DFT results

InGa2As2Sb (I-4m2)
functional: PBEsol
volume: 26.5 Å³ per atom

B2 RuV (Pm-3m)
functional: PBEsol
density of states within about 0.2 eV of the Fermi level: 1.533 states/eV per atom
mean Fermi velocity: 3.140 10⁵ m/s
shear modulus (Hill average): 85.44 GPa
Young's modulus (Hill average): 232.4 GPa
elastic constant C11: 356.9 GPa
elastic constant C12: 236.8 GPa

ScGaN2 (P3m1), +1.5% biaxial strain in the (0001) plane
functional: PBEsol
theoretical smallest direct gap: 1.868 eV

PbAl2C2 (P-3m1)
functional: PBEsol
volume: 14.1 Å³ per atom

Mo (Im-3m)
functional: r2SCAN
electron-phonon coupling constant λ: 0.422
electrons' mean free path at 300 K: 13.18 nm
expt.: electron–phonon coupling constant 0.41 (by McMillan's formula, inverted McMillan formula from Tc and the Debye temperature)

GeSi5 (I-4m2)
functional: PBEsol
shear modulus (Hill average): 60.29 GPa
Young's modulus (Hill average): 147.7 GPa
elastic constant C11: 177.9 GPa
elastic constant C12: 32.19 GPa
elastic constant C13: 59.08 GPa

Li (Im-3m), -4.5% biaxial strain in the (001) plane
functional: WC
theoretical band gap: 0.00 eV
expt.: unstrained Li (bcc, Im-3m): band gap 0 eV (a metal, no gap)

BaLiSb (P63/mmc)
functional: PET-OMAD-S (machine-learned potential)
remark: without LO-TO splitting
top optical phonon: 325 cm⁻¹

fluorite-type PtGa2 (Fm-3m)
functional: PBE+SOC
density of states within about 0.2 eV of the Fermi level: 0.383 states/eV per atom
mean Fermi velocity: 10.11 10⁵ m/s

WC-type MoP, at 8 GPa
functional: PBEsol
density of states within about 0.2 eV of the Fermi level: 0.361 states/eV per atom
mean Fermi velocity: 6.612 10⁵ m/s
shear modulus (Hill average): 158.3 GPa
Young's modulus (Hill average): 397.9 GPa
elastic constant C11: 408.9 GPa
elastic constant C12: 159.7 GPa

ZnPbS2 (P-4m2), fixed CdZnS2 cell
functional: RPBE
mean electron mass: 0.46 electron masses

CaMo2As2 (I4/mmm)
functional: vdW-DF
volume: 21.2 Å³ per atom

CaC2 (I4/mmm), +1.6% biaxial strain in the (100) plane
functional: optB88-vdW
energy relative to the unstrained cell: 4.234 meV/atom
mean in-plane stress, positive in tension: 2.665 GPa

hcp Cd (P63/mmc)
functional: PBE
density of states within about 0.2 eV of the Fermi level: 0.298 states/eV per atom
mean Fermi velocity: 12.16 10⁵ m/s
Drude plasma energy (mean over directions): 8.076 eV
Drude plasma energy (in the basal plane): 7.934 eV
Drude plasma energy (along c): 8.354 eV
resistivity times mean free path, ρλ (mean over directions): 10.51 10⁻¹⁶ Ω m²

EuGe2-type CaSi2
functional: r2SCAN
volume: 21.4 Å³ per atom
expt.: volume 22.25 Å³/atom (diffraction)

SrGaSnH (P3m1)
functional: PBEsol
bulk modulus: 44 GPa

Al2InN3 (P3m1), (0001) biaxial strain, ε = -1.5%
functional: PBEsol
elastic constant C33: 408.8 GPa
elastic constant C44: 65.28 GPa
energy relative to the unstrained cell: 6.833 meV/atom
mean in-plane stress, positive in tension: -5.976 GPa
Poisson's ratio (Hill average): 0.304
longitudinal speed of sound in a polycrystal: 7.822 km/s

NbHfN (P3m1)
functional: MACE-MPA-0 (machine-learned potential)
remark: without LO-TO splitting
top optical phonon: 532 cm⁻¹

NiAs-type ScTe (P63/mmc)
functional: r2SCAN
resistivity at 300 K: 45.1 μΩ cm

wurtzite ZnO (P63mc)
functional: PBEsol
lattice constant a: 3.231 Å
lattice constant c: 5.216 Å
density: 5.731 g/cm³
mean distance to the nearest neighbour: 1.970 Å
shortest distance from Zn to its first shell of neighbours: 1.970 Å
longest distance from Zn to its first shell of neighbours: 1.977 Å
expt.: a = 3.25, c = 5.213 Å (wurtzite, 298 K), density 5.66 g/cm³ (zincite, 293 K)

TlNaO2 (R-3m), at 1.5 GPa
functional: PBEsol
hole mass (harmonic mean over directions): 1.089 m_e

PdLi2H2 (I4/mmm)
functional: PBE
density of states within about 0.2 eV of the Fermi level: 0.085 states/eV per atom
Drude plasma energy (mean over directions): 3.161 eV
Drude plasma energy (in the basal plane): 3.810 eV
Drude plasma energy (along c): 0.970 eV
resistivity times mean free path, ρλ (mean over directions): 37.66 10⁻¹⁶ Ω m²
resistivity times mean free path, ρλ (in the basal plane): 25.93 10⁻¹⁶ Ω m²

ScIn2GaN4 (R-3m)
functional: PBE
remark: doubtful: it includes the strain energy of another functional's geometry
energy of formation: -0.29 eV per atom

rock-salt TiN (Fm-3m), +0.8% uniaxial strain along [111]
functional: r2SCAN
resistivity at 300 K: 17.3 μΩ cm
expt.: unstrained TiN (rock-salt, Fm-3m): resistivity 25 μΩ cm

B2 AlCo, (111) biaxial strain, ε = +1.5%
functional: r2SCAN
density of states within about 0.2 eV of the Fermi level: 0.375 states/eV per atom
mean Fermi velocity: 3.126 10⁵ m/s
Drude plasma energy (mean over directions): 3.699 eV
Drude plasma energy (in the basal plane): 3.705 eV
Drude plasma energy (along c): 3.686 eV
resistivity times mean free path, ρλ (mean over directions): 20.16 10⁻¹⁶ Ω m²

AlRuTi2 (P3m1)
functional: r2SCAN
energy of formation: -0.27 eV per atom

alpha-GeTe (R3m), +1% biaxial strain in the (0001) plane
functional: PBEsol
transverse speed of sound in a polycrystal: 2.194 km/s
elastic Debye temperature: 242.2 K
expt.: unstrained GeTe (R3m): transverse speed of sound 1.74 km/s (polycrystal, 300 K, resonant ultrasound), Debye temperature 166 K (calorimetric, low-temperature limit)

AlNi (P-6m2)
functional: PBE
energy of formation: -0.47 eV per atom
expt.: AlNi (Pm-3m): formation enthalpy -28.1 kcal/mol (298 K)

CsCl-type CsI (Pm-3m)
functional: GW (G0W0@PBE)
theoretical smallest direct gap: 5.668 eV
expt.: band gap 6.0 eV (approximate, undoped)

Ta2NbC3 (I4/mmm)
functional: PBEsol
theoretical band gap: 0.00 eV

CaGaO (P4/nmm)
functional: r²SCAN+D3(BJ)
volume: 15.8 Å³ per atom

In3Ag2 (P-3m1), fixed Pd2In3 cell
functional: PBE
density of states within about 0.2 eV of the Fermi level: 0.361 states/eV per atom